Computed values

Zr<sub>2</sub>PtGeSi [C2/m]
functional: PBEsol
bulk modulus: 168 GPa

MnGa<sub>4</sub> [R-3m], mercury substitutional on gallium (HgGa), substitution level 1/24
functional: PBEsol
near-Fermi-level density of states (DOS, window half-width ≈ 0.4 eV): 0.372 states/eV per atom
total magnetic moment per cell: 0.000 Bohr magnetons
maximum site-projected spin moment: 1.013 Bohr magnetons

Cd<sub>6</sub>SSe<sub>2</sub>Te<sub>3</sub> [Pmm2], neutral interstitial sulfur (S<sub>i</sub>), simulation box of 24 atoms
functional: LDA
calculated largest spacing between adjacent energy levels near the Fermi level: 0.376 eV
calculated energy gap between occupied and unoccupied states: 0.376 eV

Cs<sub>2</sub>NbBr<sub>2</sub>I<sub>4</sub> [C2/m], (110) facet, slab thickness = 20.4 Å
functional: PBEsol
E<sub>surf</sub>: 0.10 J/m2

Cu<sub>2</sub>HfS<sub>3</sub> [C2/m], (110) facet, slab thickness = 7.2 Å
functional: SOGGA
ionisation energy: 5.29 eV

Al2PAs [R-3m]
functional: r2SCAN
near-Fermi-level density of states (DOS, window half-width ≈ 0.2 eV): 0.277 states/eV per atom

Zr<sub>3</sub>Co<sub>8</sub>Ni [Cm]
functional: HSE06
near-Fermi-level density of states (DOS, window half-width ≈ 0.4 eV): 0.413 states/eV per atom
spin polarization around the Fermi energy: 7.75 %
maximum site-projected spin moment: 1.999 Bohr magnetons

YNbAsO [P4/nmm], neutral missing niobium atom (VNb), simulation box of 32 atoms
functional: mTASK
near-Fermi-level density of states (DOS, window half-width ≈ 0.4 eV): 0.253 states/eV per atom

calciotantite (CaTa<sub>4</sub>O<sub>11</sub>), selenium substitutional on oxygen (SeO) (site 3 of 3), substitution level 1/22
functional: r2SCAN
calculated largest spacing between adjacent energy levels near the Fermi level: 2.381 eV
calculated energy gap between occupied and unoccupied states: 2.381 eV
measured: undoped CaTa4O11 (P6322): band gap = 4.5 eV (optical transmission)

Mg<sub>2</sub>SiO<sub>4</sub> [Cmc2<sub>1</sub>], tantalum substitutional on magnesium (TaMg) (4-fold site), substitution level 1/12
functional: HSE06
substitution energy E<sub>sub</sub>: 4.93 eV

In<sub>4</sub>Ga<sub>3</sub>P<sub>2</sub>As<sub>5</sub> [R3m], neutral missing arsenic atom (VAs) (site 4 of 5), simulation box of 42 atoms
functional: PBEsol
remark: doubtful: the moment doesn't fit the electron count, so bands are partly filled on this k-mesh
total magnetic moment per cell: 0.678 Bohr magnetons
maximum site-projected spin moment: 0.064 Bohr magnetons

M-YTaO<sub>4</sub>, lithium substitutional on tantalum (LiTa), substitution level 1/8
functional: DD-PBE0
remark: doubtful
calculated largest spacing between adjacent energy levels near the Fermi level: 3.055 eV
measured: undoped YTaO4 (C2/c): optical gap = 5.0 eV (single crystal, absorption edge from Tauc plots of polarized transmittance)

CaLaCo<sub>4</sub> [F-43m], neutral missing calcium atom (VCa), simulation box of 24 atoms
functional: AM05
near-Fermi-level density of states (DOS, window half-width ≈ 0.4 eV): 1.338 states/eV per atom
spin polarization around the Fermi energy: -66.48 %
total magnetic moment per cell: 18.22 Bohr magnetons
maximum site-projected spin moment: 1.521 Bohr magnetons

stannite Cu₂HgSnTe₄, nickel at the tin position (Ni(Sn)), site fraction 1/4
functional: r2SCAN+rVV10
substitution energy E<sub>sub</sub>: 0.76 eV

BaSrFe4Se8 [P4/m]
functional: SevenNet-0 (machine-learned potential)
remark: not the ground state
arithmetic mean of the Voigt and Reuss shear moduli: 9.12 GPa
VRH Young's modulus: 23.12 GPa
highest phonon frequency at q = 0 for the cell used in the calculation: 306.6 cm-1
Voigt-Reuss-Hill Poisson ratio ν<sub>VRH</sub>: 0.267
longitudinal sound velocity v<sub>l</sub> (polycrystalline): 2.318 km/s
polycrystalline shear wave velocity: 1.306 km/s

KIrF<sub>6</sub> [R-3m], (11-20) facet, slab thickness = 11.4 Å
functional: r2SCAN
E<sub>surf</sub>: 0.11 J/m2